First-principles data

formula & space group & system & experiment & functional & remark & ω_max(Γ) [cm⁻¹] \\
\hline
O6 Sb1 Sc1 Sr2 & R-3, #148 & - & - & SevenNet-0+D3(BJ) (machine-learned potential) & without LO-TO splitting & 754 \\
kesterite Cu2CdGeS4 & I-4, #82 & - & Cu2CdGeS4 (Pmn21): highest zone-centre phonon 388 cm⁻¹ (powder, 295 K, micro-Raman) & r2SCAN meta-GGA & without LO-TO splitting & 353 \\
InSnSb & F-43m & on the lattice of InSnBi & - & PBEsol+D3(BJ) & doubtful; without LO-TO splitting & 90 \\
Ca1 Cs2 H4 & I4/mmm, #139 & - & - & DFT (PBEsol) & without LO-TO splitting & 1067 \\